Simulation summary

formula  space group  system  functional  remark  net magnetic moment μ [μ_B/atom]  experimental value
tetragonal copper nitroprusside (FeCuC5N6O)  -  +0.8% biaxial strain in the (110) plane  HSE06  -  0.07  -
rhombohedral Ca3Ir2O6  #167  on the lattice of Ca3Co2O6  r2SCAN  -  0.00  -
monoclinic CoNi4Cu2  #12  -  r2SCAN  -  0.62  -
Ti5Cu3Co2  P3m1  -  r2SCAN  -  0.32  -
Co7Ge  Fm-3m  -  r2SCAN  -  1.48  -
monoclinic Sr2Fe2Ti4O13  #12  -  PBE+U  -  0.00  -
tetragonal K2IrCl2Br4  #139  -  MS-PBEl  -  0.11  -
Mn2Pd8Ga  C2/m  -  r2SCAN  not the ground state  0.86  -
FeBiO4  I41/a  at 6 GPa  r²SCAN+rVV10  -  0.52  -
MnFePb2  P4/mmm  -  PBEsol  -  1.57  -
hexagonal V5Ge3  #193  +3% biaxial strain in the (0001) plane  PBEsol  -  0.17  -
tetragonal PtRhCo8  #83  +2% biaxial strain in the (001) plane  PBEsol  -  1.45  -
Rb2VBr5  I4mm  -0.8% uniaxial strain along [001]  HSE06  -  0.25  -
V3Cr2C2N3  R3m  -  rSCAN  -  0.68  -
monoclinic Hf2TiIrO8  #12  -  HSE06  -  0.08  -
monoclinic C14H24CoN2O15As4  #15  on the lattice of C14H24CoN2O15P4  TASK  -  0.05  -
tetragonal HoSb2O4I  #123  -  DD-PBE0  -  0.50  -
monoclinic Co2V2O7  #15  -  EV93  -  0.55  -
tetragonal Mg3Co4Ga  #123  on the lattice of Mg3Rh4Ga  optB88-vdW+SOC  -  0.16  -
Mn4CuTe8  F-43m  -  LDA  -  0.96  -
tetragonal Cr8Co  #139  -2.4% uniaxial strain along [100]  r2SCAN  -  0.36  -
tetragonal EuSnSeTe  #119  -  PBEsol  -  1.73  -
CoNi4Ru2Al4  P3m1  +0.75% shear strain between [11-20] and [1-100]  HSE06  -  0.44  -
tetragonal CoPt6In  #123  +0.5% biaxial strain in the (001) plane  PBEsol  not the ground state  0.41  -
rhombohedral Co5In2Ni  #160  +2% biaxial strain in the (10-10) plane  r2SCAN  -  1.23  -
tetragonal Ti4CoPd  #123  -  r2SCAN  -  0.09  -
hexagonal Co5Al  #189  -  PBEsol+SOC  -  1.10  -
tetragonal CoPt3  #129  -  HSE06  -  0.87  Co0.25Pt0.75 (Pm-3m): saturation moment per atom = 0.61 μB
orthorhombic Ca4AgTiN2  #38  on the lattice of Ca4AgSnN2  r2SCAN  -  0.39  -
rhombohedral CuCr2SnO6  #146  -  TPSS  doubtful: the cells may be in different spin or electronic states, so their differences needn't come from the stated change  0.61  -
orthorhombic Ni7LiCu4  #25  -  r2SCAN  -  0.29  -
cubic NbCo4Pt  #216  +3% biaxial strain in the (001) plane  r2SCAN  -  1.11  -